{"compound": "NbVN2", "space_group": "Pmm2", "system": "-1% uniaxial strain along [100]", "method": "MACE-MPA-0 (machine-learned potential)", "volume [Å³/atom]": 9.9}
{"compound": "Ti2SnGeO8", "space_group": "Cmm2", "method": "PBEsol", "volume [Å³/atom]": 10.6}
{"compound": "Pt2NiAg2Cu7", "space_group": "Pmmm", "method": "PBE", "volume [Å³/atom]": 13.5}
{"compound": "Fe7Co4Ni3", "space_group": "P4/mmm", "system": "ε_[001] = +2%, uniaxial", "method": "PBE", "volume [Å³/atom]": 11.5}
{"compound": "TiO2 (titanium dioxide)", "space_group": "P3221", "system": "+0.8% (0001) biaxial strain", "method": "rev-vdW-DF2", "volume [Å³/atom]": 19.4, "measured": "unstrained TiO2 (P42/mnm): volume 10.41 Å³/atom (diffraction)"}
{"compound": "Fe (iron)", "space_group": "I4/mmm", "system": "-1% (100) biaxial strain", "method": "PBE", "volume [Å³/atom]": 10.6, "measured": "unstrained Fe (Im-3m): volume 11.70 Å³/atom (8 K, diffraction)"}
{"compound": "PtPdGeSi", "space_group": "P21/m", "system": "-1% (100) biaxial strain", "method": "CHGNet 0.3.0 (machine-learned potential)", "volume [Å³/atom]": 16.1}
{"compound": "HfZrMoN3", "space_group": "P-3m1", "method": "PBEsol", "volume [Å³/atom]": 11.0}
{"compound": "CdTeMoO6", "space_group": "P-421m", "method": "PBE+D3(BJ)", "volume [Å³/atom]": 14.2, "measured": "volume 14.07 Å³/atom (293 K, diffraction)"}
{"compound": "HfS2 (hafnium disulfide)", "space_group": "Fd-3m", "method": "PBE", "volume [Å³/atom]": 23.3}
{"compound": "Ga4PN3", "space_group": "P-43m", "method": "PBEsol+D3", "volume [Å³/atom]": 13.6}
{"compound": "RuTaO4", "space_group": "Cmmm", "system": "under 5 GPa", "method": "PBEsol", "remark": "doubtful", "volume [Å³/atom]": 10.9}
{"compound": "ordered Ge1.5Si1.5N4", "space_group": "P-6", "system": "+2% (0001) biaxial strain", "method": "PBEsol", "volume [Å³/atom]": 11.7}
{"compound": "α-silicon nitride", "system": "under 1.5 GPa", "method": "GFN1-xTB (tight binding)", "volume [Å³/atom]": 11.3, "measured": "Si3N4 (P31c) at ambient pressure: volume 10.49 Å³/atom (diffraction)"}
{"compound": "TiPO4 (titanium(III) phosphate)", "space_group": "Cmcm", "method": "PBE", "volume [Å³/atom]": 11.1, "measured": "volume 11.09 Å³/atom (diffraction)"}
{"compound": "In4GaAlAs6", "space_group": "P3m1", "method": "LDA", "volume [Å³/atom]": 25.7}